Computed values

hexagonal BiB3S6 (P6_3/m, no. 176) by HSE06+D3 → magnetic moment 0.00 μB/atom
monoclinic RbCr(C2O4)2·2H2O (C2/m, no. 12) by r2SCAN → density 2.37 g/cm³, energy above competing phases 38 meV/atom, cohesive energy 5.02 eV/atom
monoclinic Li8Hg3S6 (C2, no. 5) by r2SCAN → formation energy -1.08 eV/atom
Cs3Sb2Te3 (R3) by r²SCAN+rVV10 (remark: the crystal is unstable) → energy given off on taking up O2 5.63 eV per molecule
KSrVO4 (Pnma) by r2SCAN → electronic permittivity by r2SCAN 3.17
NbTcB (P-62m) by r2SCAN → formation energy -0.64 eV/atom
orthorhombic neodymium(III) oxide (Pmmn, no. 59) by r2SCAN → volume 15.6 Å³/atom [expt.: Nd2O3 (P321): volume 15.35 Å³/atom (diffraction)]
monoclinic silicon diphosphide (P2, no. 3) by r²SCAN+rVV10 → magnetic moment 0.00 μB/atom
orthorhombic LiAlGeO4 (Imma, no. 74) by r2SCAN → shear modulus 103 GPa, Young's modulus 255 GPa
Pb3Bi2Sn3S9 (R3m) by r²SCAN+rVV10 → exfoliation energy 17.5 meV/Å²
Th7C3O2 (Immm) by r2SCAN → formation energy -1.16 eV/atom
tetragonal PrCuOSe (P4/nmm, no. 129) by PBE (remark: 4f levels left out) → calculated band gap 1.32 eV
rhombohedral Li3Ni2GaGe2 (R3m, no. 160) by r2SCAN → magnetic moment 0.00 μB/atom
tetragonal K2LiMnF6 (I4/mmm, no. 139) by r²SCAN+U (remark: the magnetic order is undecided) → largest atomic moment 3.29 μB, magnetisation 0.37 T, lead of parallel spins over the best other order 0.0 meV per magnetic atom
cubic La4C (Pm-3m, no. 221) by r2SCAN → largest atomic moment 0.49 μB, magnetisation 0.14 T, size of the spin polarisation at Fermi level 11 %, lead of parallel spins over the best other order 24 meV per magnetic atom
tetragonal KEuCr2O6 (P4/mmm, no. 123) by r2SCAN → formation energy -2.41 eV/atom
Cs2NaScI6 (Fm-3m) by an optimally tuned hybrid (PBE-based, with a spin-orbit correction) → calculated excess of the least direct gap over the band gap, by the optimally tuned hybrid 0.00 eV
rhombohedral LiNi2O4 (R-3m, no. 166) by r²SCAN+U → density 4.78 g/cm³, energy above competing phases 26 meV/atom
orthorhombic beryllia (Pnnm, no. 58) by r2SCAN → bulk modulus 220 GPa [expt.: BeO (bromellite, P63mc): bulk modulus 210 GPa]
hexagonal ReCo2Pd2 (P6_3/mmc, no. 194) by r2SCAN → volume 13.4 Å³/atom
cubic KCaBi (F-43m, no. 216) by HSE06 → calculated band gap 1.44 eV
NaLiGeO3 (Pc) by r2SCAN → magnetic moment 0.00 μB/atom
Ba12Ho7AlO24 (R-3) by HSE06 (remark: 4f levels left out) → calculated band gap 4.95 eV
hexagonal Zr8Ti (P-62m, no. 189) by r2SCAN → formation energy 0.02 eV/atom